Computed values

Within DFT-r2SCAN, silver orthomolybdate [No. 70] is found to have a volume of 15.4 Å³/atom. In the lab, Ag2MoO4 (Fd-3m) shows a volume of 14.45 Å³/atom (298 K, diffraction).
Ca6Sb(BO3)2As [P-3m1] was studied in DFT-r2SCAN, where its formation energy equals -2.62 eV/atom.
Rb1 Te4 Y1 (001) [No. 125] was studied in r2SCAN+rVV10, where its ionization energy equals 1.29 eV.
Within DFT-r2SCAN, Au22 Be15 Ir10 [No. 6] is found to have a net magnetic moment of 0.00 μB/atom.
Within DFT-r2SCAN, the (12-32) surface of Zn3IO6 [R3] (remark: perhaps lowered by a distortion) is found to have a surface energy of 0.71 J/m2.
Within DFT-r2SCAN, C2 Co2 Th1 [No. 139] is found to have a volume of 11.8 Å³/atom.
LiTaIr3 [R-3m] was studied in DFT-r2SCAN, where its density equals 17.11 g/cm³, its energy above competing phases equals 158 meV/atom, its cohesive energy equals 6.66 eV/atom and its states at Fermi level equals 0.48 per eV per atom.
Pd2 S4 Th1 [No. 88] was studied in r2SCAN+rVV10, where its formation energy equals -1.25 eV/atom.
Within DFT-r2SCAN, Mg2NiIr5B2 [P4/mbm] is found to have a density of 14.33 g/cm³, an energy above competing phases of -22 meV/atom, a cohesive energy of 6.04 eV/atom and a states at Fermi level of 0.37 per eV per atom.
Within DFT-r2SCAN, Rb3BO3 [R-3c] is found to have a formation energy of -2.01 eV/atom.
Al1 Ga3 Ir4 [No. 229] was studied in DFT-r2SCAN, where its formation energy equals -0.57 eV/atom.
La1 O2 Y1 [No. 62] was studied in DFT-PBEsol, where its volume equals 21.3 Å³/atom.
Ba6 O8 Zr1 (410) [No. 225] was studied in DFT-r2SCAN, where its surface energy equals 0.58 J/m2.
As4 Ba1 Ru4 Y1 [No. 123] was studied in DFT-r2SCAN, where its bulk modulus equals 104 GPa.
As4 Ni3 Rh3 Sr1 [No. 187] was studied in DFT (LDA), where its net magnetic moment equals 0.00 μB/atom.
Within r2SCAN+rVV10, Ruddlesden-Popper bilayer calcium ruthenate (remark: the magnetic order is undecided) is found to have a net magnetic moment of 0.33 μB/atom.
Within r2SCAN+rVV10, (CH4)12(CSe2) [No. 5] is found to have a net magnetic moment of 0.00 μB/atom.
Within r2SCAN+U, cupric chromate [No. 63] is found to have a computed least direct gap of 0.87 eV.
Rb2Bi2Hf3S10 [C2/m] was studied in r2SCAN+rVV10, where its formation energy equals -1.37 eV/atom.
Within DFT-r2SCAN, Al1 B2 Ga1 O6 [No. 9] is found to have a shear modulus of 38 GPa and a Young's modulus of 96 GPa.
Pb26 Se27 Te1 [No. 139] was studied in DFT-r2SCAN, where its formation energy equals -0.63 eV/atom.
B6 Fe3 Ni20 (111) [No. 225] was studied in DFT-r2SCAN, where its adsorption energy of whole H2O in r2SCAN equals -0.71 eV.
Within r2SCANh, Al7 Ga1 La7 O24 Pb1 [No. 1] is found to have a computed band gap of 1.79 eV.
As2 Cs1 Ru2 [No. 139] was studied in DFT-r2SCAN, where its volume equals 24.4 Å³/atom.
Within r2SCAN+U+rVV10, Cu1 Nb2 O9 Sr3 [No. 12] is found to have a volume of 12.8 Å³/atom.
Mo1 Pt2 S16 W3 Zn2 [No. 35] was studied in r2SCAN+rVV10, where its formation energy equals -0.48 eV/atom.
Mg1 Ni1 O8 Pt3 [No. 166] was studied in r2SCAN+U, where its largest atomic moment equals 1.73 μB, its magnetisation equals 0.00 T and its lead of parallel spins over the best other order equals -5 meV per magnetic atom.
Ni1 Si3 (01-18) [No. 166] (spin polarisation off) was studied in DFT-r2SCAN, where its surface energy equals 1.30 J/m2.
Within r2SCAN+U ΔSCF, scaled to measurement, Li2 N3 Si1 Y1 [No. 12] (remark: in a strongly distorted host) is found to have an estimated energy of Ce³⁺'s lowest 4f-5d absorption of 2.16 eV.
Within DFT-r2SCAN, Al3 Mn1 Ni2 (01-12) [No. 164] is found to have a surface energy of 1.59 J/m2.
RuPd7Si4 [P-43m] was studied in DFT-r2SCAN, where its density equals 8.75 g/cm³, its energy above competing phases equals 11 meV/atom, its cohesive energy equals 5.12 eV/atom and its states at Fermi level equals 0.22 per eV per atom.
S11 Se6 W9 [No. 12] was studied in r2SCAN+rVV10, where its bulk modulus equals 56 GPa.